DFT results

SrBiCuSe3 (Cmcm, orthorhombic), lattice fixed to that of SrBiCuS3 / PBEsol / theoretical smallest direct gap: 1.441 eV
Ge2ZrTiO6 (I4mm) / PBE / hole mass (harmonic mean over directions): 0.618 m_e
InGaSe3 (Cm) / PET-MAD-S 1.6 (machine-learned potential) (remark: doubtful: it relaxed to a cell whose proportions differ from the given one's by over 8%) / lowest optical phonon at the zone centre (negative if imaginary): 35.39 cm⁻¹
PbSn4Te5 (I4/mmm, tetragonal), (100) in-plane biaxial strain of +2% / LDA / volume: 32.1 Å³/atom
CuInS2 (P3m1) / r²SCAN (remark: doubtful: it includes the strain energy of another functional's geometry) / energy relative to the I-42d structure: 83.35 meV/atom
Ta2O5 (Pbam, orthorhombic), (010) in-plane biaxial strain of +2.4% / MACE-MPA-0 (machine-learned potential) / energy relative to the unstrained cell: 4.818 meV/atom / mean in-plane stress, positive in tension: 1.724 GPa
Sn5S3Se7 (Cm) / PET-OMAD-S+D3(BJ) (machine-learned potential) / shear modulus (Hill average): 21.64 GPa / Young's modulus (Hill average): 55.62 GPa / Poisson's ratio (Hill average): 0.285
BiFeO3 (R3c, rhombohedral), (0001) in-plane biaxial strain of +0.5% / PBEsol (remark: not the ground state) / density of states within about 0.2 eV of the Fermi level: 0.609 states/eV per atom / spin polarisation near the Fermi level: -63.14 % / largest spin moment on one atom: 2.825 μB / energy relative to the unstrained cell: 0.359 meV/atom / mean in-plane stress, positive in tension: 1.250 GPa; vs measured: unstrained BiFeO3 (R3c): ordered moment 3.8 μB (for Fe, approximate)
ordered Sc0.5In0.25Al0.25N (P2/m, monoclinic), ε_[001] = +2.25%, uniaxial / MACE-MPA-0 (machine-learned potential) / energy relative to the unstrained cell: 5.528 meV/atom / uniaxial stress, positive in tension: 7.007 GPa
WC-type VN (P-6m2, hexagonal) / GFN1-xTB (tight binding) / volume: 7.8 Å³/atom; vs measured: VN (Fm-3m): volume 8.77 Å³/atom (diffraction)
Mn3FeSi4 (R3, rhombohedral) / LDA / net moment: 0.17 μB/atom
InGaNAs (P3m1, trigonal) / r²SCAN (remark: doubtful: it includes the strain energy of another functional's geometry) / energy of formation: -0.09 eV/atom
ordered MgS0.8Se0.2 (Imm2, orthorhombic) / PBEsol / mean electron mass: 0.24 m_e
HfNb2Mo3N6 (P3m1), -1.5% uniaxial strain along [1-100] / r²SCAN / lattice constant a: 2.883 Å / lattice constant c: 17.31 Å / density: 9.714 g/cm³ / mean distance to the nearest neighbour: 2.194 Å / shortest distance from Mo to its first shell of neighbours: 2.176 Å / longest distance from Mo to its first shell of neighbours: 2.198 Å
ordered PbHf0.5Ti0.5O3 (P4/mmm, tetragonal), 3 GPa / PBEsol / lattice constant a: 4.014 Å / lattice constant c: 7.944 Å / density: 9.560 g/cm³ / mean distance to the nearest neighbour: 2.126 Å
Co2NiAl6 (P-3m1, trigonal) / vdW-DF-cx / volume: 15.1 Å³/atom